{"formula": "trigonal Ge2Sr", "xc": "PBE", "E_form [eV per atom]": -0.5}
{"formula": "AlHO2", "sg": "Pmn21, No. 31", "xc": "HSE06+D3", "E_form [eV per atom]": -2.4, "experiment": "AlHO2 (boehmite, Cmcm): formation enthalpy -990.4 kJ/mol (298.15 K)"}
{"formula": "BaPd(IO3)4", "sg": "P1", "xc": "PBE", "E_form [eV per atom]": -0.7}
{"formula": "chalcopyrite CdP2Sn", "xc": "PBE", "E_form [eV per atom]": -0.1, "experiment": "formation enthalpy -89.8 kJ/mol"}
{"formula": "AuHf", "sg": "P4/nmm, No. 129", "xc": "BLYP", "E_form [eV per atom]": -0.6}
{"formula": "Ag5IO6", "sg": "R-3c, No. 167", "xc": "vdW-DF-cx", "E_form [eV per atom]": -0.2}
{"formula": "skutterudite CoAs3", "sg": "Im-3", "xc": "OFR2", "E_form [eV per atom]": -0.4}
{"formula": "IrS2", "sg": "Pnma, No. 62", "xc": "LDA", "E_form [eV per atom]": -0.6, "experiment": "formation enthalpy -140 kJ/mol (298 K, thermochemical tables)"}